Simulation summary

When rhombohedral AlLaO3 (No. 167) is calculated with rVV10, the compression modulus is 183 GPa. Experiment gives it a bulk modulus of 177 GPa (rhombohedral perovskite, XRD).
When euclase (BeAlSiO5H) is calculated with B3LYP, the compression modulus is 154 GPa. In experiments on BeAlSiO5H (P21/c), the bulk modulus is 159 GPa (euclase, single crystal, isothermal, pressure derivative assumed 4, static compression).
When Li2O (Fm-3m) is calculated with optB86b-vdW, the compression modulus is 82 GPa. As measured, it has a bulk modulus of 82 GPa (300 K, from elastic constants by inelastic neutron scattering).
We ran revPBE on scheelite-type PbWO4 (I41/a) and found that its compression modulus is 57 GPa. When PbWO4 (I41/a) is measured, the bulk modulus is 64 GPa (scheelite type, 298 K, K' fixed at 4).